compound & space group & case & method & result & experiment \\
\hline
W2SnS3Se3 & Cm & +1.6% biaxial strain in the (001) plane & HSE06+D3(BJ) & theoretical lowest direct band-gap energy E$_{dir}$ 0.903 eV; total energy per atom referenced to zero strain 7.010 meV atom⁻¹; direction-averaged in-plane stress σ$_{ip}$ (positive for tension) 3.477 GPa & - \\
BeZn$_{4}$S$_{4}$Se & Imm2, No. 44 & - & HISS+SOC & theoretical lowest direct band-gap energy E$_{dir}$ 3.789 eV & - \\
cotunnite-type lead bromide & Pnma, No. 62 & - & DD-r2SCANH & theoretical lowest direct band-gap energy E$_{dir}$ 4.661 eV & band gap 4.23 eV (from exciton spectrum) \\
wurtzite BAs & P63mc & -4.5% uniaxial strain along [0001], other dimensions held & mBJ & theoretical lowest direct band-gap energy E$_{dir}$ 2.291 eV & unstrained BAs (F-43m): smallest direct gap 4.12 eV (298 K, ellipsometry) \\
SrB$_{2}$PtO$_{6}$ & R-3, No. 148 & - & DFT (r2SCAN) & theoretical lowest direct band-gap energy E$_{dir}$ 2.886 eV & - \\
Zn$_{4}$SeTe$_{3}$ & R3m, No. 160 & - & M06-2X & theoretical lowest direct band-gap energy E$_{dir}$ 4.274 eV & - \\
Hf2N2Te & Immm & - & LC-ωPBE & theoretical lowest direct band-gap energy E$_{dir}$ 6.542 eV & - \\
NaAlS$_{2}$ & C2, No. 5 & in the NaAlSe$_{2}$ lattice & mTASK & theoretical lowest direct band-gap energy E$_{dir}$ 6.673 eV & - \\
In$_{2}$GaAs$_{2}$Sb & Cm, No. 8 & - & hybrid DFT (HSE06) & theoretical lowest direct band-gap energy E$_{dir}$ 0.163 eV & - \\
Cu2ZnSnSe4 & I-42m & - & HSE03 & theoretical lowest direct band-gap energy E$_{dir}$ 0.446 eV & Cu2ZnSnSe4 (I-4): band gap 1.0 eV \\
SrCaSn$_{3}$O$_{8}$ & Cm, No. 8 & - & hybrid DFT (HSE06) & theoretical lowest direct band-gap energy E$_{dir}$ 4.529 eV & - \\
InAl$_{3}$As$_{4}$ & P-43m, No. 215 & uniaxially strained by +1.6% along [001] & DD-r2SCANH & theoretical lowest direct band-gap energy E$_{dir}$ 2.249 eV & - \\
Ga2AlSb3 & I-4m2 & +1.2% uniaxial strain along [100] & SCAN0 & theoretical lowest direct band-gap energy E$_{dir}$ 1.459 eV & - \\
K3AgBr3I & Cm & - & optB88-vdW & theoretical lowest direct band-gap energy E$_{dir}$ 3.082 eV & - \\
CsRhSe2 & R3m & - & TASK & theoretical lowest direct band-gap energy E$_{dir}$ 1.525 eV & - \\
SnPS$_{3}$ & R-3, No. 148 & -3% [11-20] uniaxial strain, lateral dimensions fixed & hybrid DFT (HSE06) & theoretical lowest direct band-gap energy E$_{dir}$ 2.364 eV & - \\
BiInK2I6 & R-3 & - & revM06 & theoretical lowest direct band-gap energy E$_{dir}$ 3.053 eV & - \\
ScInAl$_{2}$N$_{4}$ & P-4m2, No. 115 & +2.4% (001) biaxial strain, out-of-plane dimension fixed & HSEsol & theoretical lowest direct band-gap energy E$_{dir}$ 2.936 eV & - \\
KAgMgSeS & P-1, No. 2 & - & hybrid DFT (HSE06) & theoretical lowest direct band-gap energy E$_{dir}$ 2.982 eV & - \\
K2Li4LaAcAs4 & #12 & (001) in-plane biaxial strain of +1%, no out-of-plane cell relaxation & hybrid DFT (HSE06) & theoretical lowest direct band-gap energy E$_{dir}$ 1.525 eV & - \\
hexagonal gallium(III) sulfide & P6$_{1}$, No. 169 & +1% (0001) biaxial strain & DD-r2SCANH & theoretical lowest direct band-gap energy E$_{dir}$ 3.506 eV & unstrained Ga2S3 (Cc): band gap 3.2 eV \\
CuHg$_{2}$GaTe$_{3}$S & Cm, No. 8 & +1.2% (001) biaxial strain & hybrid DFT (HSE06) & theoretical lowest direct band-gap energy E$_{dir}$ 0.685 eV; total energy per atom referenced to zero strain 1.328 meV atom⁻¹; direction-averaged in-plane stress σ$_{ip}$ (positive for tension) 0.610 GPa & - \\
Ga$_{5}$Al$_{3}$N$_{8}$ & P3m1, No. 156 & - & GW (G₀W₀@r2SCAN) & theoretical lowest direct band-gap energy E$_{dir}$ 4.032 eV & - \\
BaMgF4 & Cmc21 & - & vdW-DF3-opt2 & theoretical lowest direct band-gap energy E$_{dir}$ 7.039 eV & optical gap 9.5 eV (absorption onset from transmission and excitation spectra) \\
SnGe$_{2}$SiS$_{8}$ & P-4, No. 81 & in the SnGe$_{2}$SiSe$_{8}$ lattice & HISS & theoretical lowest direct band-gap energy E$_{dir}$ 4.155 eV & - \\
gallium oxide & R3m, No. 160 & -0.5% (0001) biaxial strain & DFT (r2SCAN) & theoretical lowest direct band-gap energy E$_{dir}$ 2.705 eV & unstrained Ga2O3 (β, C2/m): smallest direct gap 4.9 eV (ARPES) \\
YMoN$_{3}$ & Pmc2$_{1}$, No. 26 & - & hybrid DFT (HSE06) & theoretical lowest direct band-gap energy E$_{dir}$ 2.674 eV & - \\
Ga$_{2}$TaAsO$_{8}$ & Cmmm, No. 65 & - & DFT-LDA & theoretical lowest direct band-gap energy E$_{dir}$ 1.134 eV & - \\
cadmium oxide & R3m, No. 160 & +2% [0001] uniaxial strain, lateral dimensions fixed & B3LYP+SOC & theoretical lowest direct band-gap energy E$_{dir}$ 1.329 eV; total energy per atom referenced to zero strain 2.868 meV atom⁻¹; stress along the uniaxial loading direction (positive for tension) 2.717 GPa & unstrained CdO (Fm-3m): smallest direct gap 2.28 eV (100 K, thermoreflectance) \\
CdS & P42/mnm & -1.2% uniaxial strain along [110] & evGW@r2SCAN & theoretical lowest direct band-gap energy E$_{dir}$ 2.612 eV & unstrained CdS (P63mc): band gap 2.42 eV (bulk) \\
NbOCl$_{2}$Br & C2/m, No. 12 & - & DD-r2SCANH & theoretical lowest direct band-gap energy E$_{dir}$ 3.936 eV & - \\
SiTe & Cmc21 & -3% biaxial strain in the (010) plane & HSE06+D3(BJ) & theoretical lowest direct band-gap energy E$_{dir}$ 0.964 eV; total energy per atom referenced to zero strain 16.98 meV atom⁻¹; direction-averaged in-plane stress σ$_{ip}$ (positive for tension) -3.571 GPa & - \\